According to SevenNet-l3i5 (machine-learned potential), PbHg<sub>3</sub>Se<sub>2</sub>Te<sub>2</sub> (Pm) has a V/N of 36.3 Å³ per atom.

At the PBE level, infinite-layer CaCuO<sub>2</sub> (-3% biaxial strain in the (100) plane) shows a calculated E<sub>gap</sub> of 0.00 eV. Measurements on unstrained CaCuO2 (P4/mmm) find a band gap of 1.5 eV.

According to PBEsol, ordered Li<sub>4</sub>Si<sub>0.5</sub>Ge<sub>0.5</sub>O<sub>4</sub> (Amm2) has a calculated direct band gap of 4.382 eV.

According to PBE, Ag3Cu3Sn2 (Pmm2) (+0.75% shear strain between [010] and [100]) has an average nearest-neighbour interatomic distance of 2.794 Å, a min. Cu–1NN distance of 2.716 Å and a maximum first-shell bond length around copper of 3.221 Å.

According to GLLB-SC, rock-salt barium oxide has a calculated E<sub>gap</sub> of 4.83 eV. As measured, it has a band gap of 4.2 eV (single crystal).

At the PBEsol level, a sheet of NbMoS3Se (-0.5% biaxial strain in its plane) shows an average nearest-neighbour interatomic distance of 2.428 Å, a thickness d from the bottommost to the topmost atom of 3.272 Å, a min. Mo–1NN distance of 2.397 Å and a maximum first-shell bond length around molybdenum of 2.537 Å.

At the RPBE level, TaC (F-43m) shows a V/N of 14.3 Å³ per atom. Experimentally, TaC (Fm-3m) has a volume of 11.04 Å³/atom (diffraction).

According to LAK, zirconium nitride (P6<sub>3</sub>/mmc) (started as wurtzite) has an average DOS within approximately ±0.4 eV of the Fermi level of 0.403 states/eV per atom.

At the GW (G₀W₀@PBE) level, AgYSe<sub>2</sub> (P3m1) shows a calculated direct band gap of 1.651 eV.

According to PBE, ordered ScIn<sub>0.5</sub>Al<sub>0.5</sub>O<sub>3</sub> (R3) (R3 order with 54% unlike pairs) has a V/N of 11.4 Å³ per atom.

At the PBE+D4 level, NaLi<sub>2</sub>H<sub>3</sub> (P-3m1) (-2% uniaxial strain along [11-20]) shows an orientationally averaged electronic relative permittivity ε<sub>r</sub>,∞ of 3.722.

At the optB88-vdW level, CdGeS<sub>2</sub> (I4/mcm) (+2.4% biaxial strain in the (001) plane) shows a V/N of 27.6 Å³ per atom.

At the PET-OMat-S (machine-learned potential) level, CaEuAl<sub>8</sub> (Cmmm) shows an E<sub>f</sub> of -0.25 eV per atom.

According to PET-OMAD-S (machine-learned potential), GeSi<sub>2</sub>O<sub>6</sub> (C2) (-2.4% biaxial strain in the (001) plane) has a V/N of 12.6 Å³ per atom.

At the PBEsol level, ordered Mg<sub>0.5</sub>Cd<sub>0.5</sub>Sc<sub>2</sub>Se<sub>4</sub> (F-43m) shows a crystallographic density D<sub>x</sub> of 4.566 g cm⁻³, an average nearest-neighbour interatomic distance of 2.612 Å, a lattice parameter a of 11.13 Å and a ⟨d<sub>NN</sub>⟩ (Cd site, 4-fold coordination) of 2.603 Å.

At the rigid-ion Morse (force field) level, cuprite cuprous oxide (+1.5% uniaxial strain along [001], other dimensions held) shows a frequency of the lowest Γ-point optical mode (negative values denote imaginary frequencies) of 25.31 cm⁻¹.

According to PBEsol, Ba<sub>2</sub>TiSnO<sub>6</sub> (P4/mmm) (-1.2% biaxial strain in the (001) plane) has a lattice parameter a of 4.011 Å, a lattice parameter c of 8.152 Å, a crystallographic density D<sub>x</sub> of 6.803 g cm⁻³, an average nearest-neighbour interatomic distance of 2.156 Å, a min. O–1NN distance of 1.965 Å and a maximum first-shell bond length around oxygen of 2.111 Å.

According to HSE06@PBE, Zn<sub>3</sub>S<sub>2</sub>Se (Cm) (Imm2 order) has a calculated E<sub>gap</sub> of 3.07 eV.

According to LAK, ZrAuPb2 (P4/nmm) has an average DOS within approximately ±0.2 eV of the Fermi level of 0.523 states/eV per atom.

At the PBEsol level, ordered Cd<sub>0.2</sub>Zn<sub>0.8</sub>S (R3m) shows a bulk modulus of 88 GPa.

At the PET-OMat-S (machine-learned potential) level, ScTi<sub>3</sub>N<sub>4</sub> (Pm-3m) shows a bulk modulus of 249 GPa.

According to HSE06@PBE, ordered W<sub>0.25</sub>Mo<sub>0.75</sub>Se<sub>2</sub> (Pmm2) (+2.25% uniaxial strain along [100], other dimensions held) has a calculated E<sub>gap</sub> of 1.29 eV.

According to PBE, palladium (Fm-3m) (remark: doubtful) has a c<sub>11</sub> of 203.4 GPa, a c<sub>12</sub> of 154.0 GPa, an isotropic Poisson ratio (VRH) of 0.381 and a polycrystalline longitudinal elastic wave velocity v<sub>l</sub> of 4.464 km/s. In experiments on it, the C11 is 221 GPa (fcc, single crystal), the C12 is 177.1 GPa (single crystal, 293 K, ultrasonic), the Poisson's ratio is 0.39 (fcc) and the longitudinal speed of sound is 4.57 km/s (ultrasonic).

At the PBE level, ordered Mg<sub>0.5</sub>Zn<sub>0.5</sub>SiN<sub>2</sub> (P2<sub>1</sub>) (remark: doubtful) shows a directionally averaged hole effective mass (harmonic mean) of 1.299 m0.